Computed values

gadolinium vanadium telluride (GdV3Te6) (#2) was studied in r2SCAN+rVV10, where its volume equals 28.6 A^3/atom.
Within r²SCAN, the Lu-Au-Cd compound Lu2Au2Cd (#127) (without spin polarization) is found to have a volume of 22.1 A^3/atom.
Within r²SCAN, Te2SO7 (#31) is found to have a volume of 14.8 A^3/atom. In the lab, it shows a volume of 14.33 Å³/atom (diffraction).
Within r²SCAN, the La-Ru-Cu-Ag compound La12Ru2Cu2Ag3 (#71) is found to have a volume of 29.6 A^3/atom.
Within r2SCAN+rVV10, Cs6Fe4O7Se2 (P-3m1) is found to have a volume of 22.9 A^3/atom.
TmCuTeS (#14) was studied in r²SCAN, where its volume equals 21.2 A^3/atom.
Within r2SCAN+rVV10, rubidium indium tin selenide (RbInSn2Se6) (#63) is found to have a volume of 32.8 A^3/atom.
Within r²SCAN, Ge4P3H7 (#1) is found to have a volume of 17.7 A^3/atom.